First-principles data

At the DFT (PBEsol) level, Sr3Nb3Mo4S14F3 (space group P1) (compare: mixture) shows a PBEsol equilibrium volume of 19.35 Å³ per atom and an E_f (PBEsol) of -1.680 eV atom⁻¹.

According to DFT (PBEsol), Li2NdAgBi (space group P4/nmm) (compare: mixture) (remark: 4f levels left out) has a PBEsol equilibrium volume of 21.33 Å³ per atom and an E_f (PBEsol) of -0.519 eV atom⁻¹.

At the DFT (PBEsol) level, La2Ge (space group I4/mmm, no. 139) (compare: elements) shows a PBEsol equilibrium volume of 28.74 Å³ per atom, an E_f (PBEsol) of -0.626 eV atom⁻¹ and a largest atomic magnetic moment calculated with the PBEsol functional of 0.04 Bohr magnetons.

According to DFT (PBEsol), Rb2NaBiF6 (space group P21/c) (compare: mixture) has a PBEsol equilibrium volume of 18.20 Å³ per atom and an E_f (PBEsol) of -2.642 eV atom⁻¹. In experiments on Rb2NaBiF6 (Fm-3m), the volume is 18.24 Å³/atom (diffraction).